We ran PET-OMat-S (machine-learned potential) on Mn8 Pt1 in I4/mmm and found that its elastic tensor component C<sub>44</sub> is 112.3 GPa, its Poisson's ratio (Voigt–Reuss–Hill average) is 0.181, its longitudinal wave velocity of the polycrystalline aggregate is 4.562 km/s, its S-wave velocity of the polycrystalline material is 2.846 km/s and its θ<sub>D</sub> from elastic constants is 402.6 K.
When Mg2ZnO3 in P21/m is calculated with DFT-LDA, the V/N is 11 Å³/atom.
We ran hybrid DFT (HSE06) on Ca1 Cl6 Li2 Pb1 in R3 and found that its V/N is 25 Å³/atom.
We ran DFT (PBEsol) on As2 Hf1 Ti2 Zr1 in I4mm and found that its calculated band-gap energy is 0.0 eV.
When Co1 Ge2 Ni3 in P4mm is calculated with DFT (r2SCAN), the enthalpy of formation is -0.2 eV per atom.
We ran PET-OMat-S (machine-learned potential) on Au2Sn3Pb in P42/mcm and found that its bulk modulus B<sub>0</sub> is 54 GPa.
We ran vdW-DF3-opt2 on beta-InSe in P63/mmc (started as P63/mmc) and found that its V/N is 30 Å³/atom.
We ran SevenNet-0 (machine-learned potential) on Fe1 Ge4 Ni1 Y2 in Amm2 (remark: without LO-TO splitting) and found that its ω<sub>max</sub>(Γ) is 297 cm-1.
When alpha-molybdenum monoboride (uniaxial strain ∥ [001]: -1.5%) is calculated with DFT (r2SCAN), the V/N is 10 Å³/atom. Measurements on unstrained MoB (I41/amd) find a volume of 10.23 Å³/atom (diffraction).
When PbSnBeSe3 in I4mm is calculated with r2SCAN+SOC (remark: doubtful: the gap is so narrow that the bands may be crossed or inverted), the calculated band-gap energy is 0.0 eV.
When cubic titanium disulfide is calculated with LDA+U, the V/N is 19 Å³/atom. Measurements on TiS2 (C2/m) find a volume of 39.12 Å³/atom (diffraction).
When K3AlF6 in I4/m is calculated with SCAN, the calculated smallest valence-to-conduction band gap at the same k-point is 7.355 eV.
We ran PET-OMAD-S (machine-learned potential) on Al1 B2 Ga2 P5 in R3m (uniaxial strain ∥ [0001]: -2%) and found that its E<sub>strained</sub> − E<sub>unstrained</sub> is 4.391 meV/atom and its longitudinal stress in uniaxial tension (+) or compression (−) is -4.266 GPa.
We ran DFT (PBEsol) on Be1 Cd1 Hg1 Se3 in P3m1 (remark: doubtful: the gap is so narrow that the bands may be inverted) and found that its directional harmonic mean hole mass ⟨1/m<sub>h</sub>*⟩⁻¹ is 0.103 mₑ.
We ran hybrid DFT (HSE06) on Lu3 Nb1 O7 in Cmcm and found that its calculated band-gap energy is 4.2 eV. Experimentally, Lu3 Nb1 O7 (alloy, Fm-3m) has a band gap of 3.8 eV (absorption edge in optical transmission).
We ran SevenNet-l3i5 (machine-learned potential) on B2 Fe2 Li1 in I4/mmm and found that its V/N is 9 Å³/atom.
We ran mTASK on C1 Mn2 in I4/mcm (fixed Mn<sub>2</sub>B cell) and found that its total magnetic moment per atom is 1.8 Bohr magnetons per atom.
When Pt1 S2 Se2 Ti1 in P-3m1 is calculated with r2SCAN+rVV10, the elastic tensor component C<sub>44</sub> is 13.48 GPa and the Poisson's ratio (Voigt–Reuss–Hill average) is 0.245.
We ran MEAM (force field) on Ni in Fm-3m (-1.5% uniaxial strain along [111]) and found that its E<sub>strained</sub> − E<sub>unstrained</sub> is 2.500 meV/atom and its longitudinal stress in uniaxial tension (+) or compression (−) is -4.898 GPa.
We ran hybrid DFT (HSE06) on Se5 Sn3 Te1 Zn3 in C2/m and found that its calculated band-gap energy is 0.0 eV.
We ran r2SCAN-L on strontium indate (SrIn<sub>2</sub>O<sub>4</sub>) in Ama2 and found that its directional harmonic mean hole mass ⟨1/m<sub>h</sub>*⟩⁻¹ is 1.267 mₑ.
When RbCuWO4 in I-4 is calculated with DD-r2SCANH, the calculated smallest valence-to-conduction band gap at the same k-point is 4.650 eV.
When Au1 H1 Se1 in P-1 is calculated with vdW-DF-C09, the V/N is 20 Å³/atom.
When Br12 Os1 S2 in C2/m is calculated with hybrid DFT (HSE06), the calculated band-gap energy is 1.2 eV.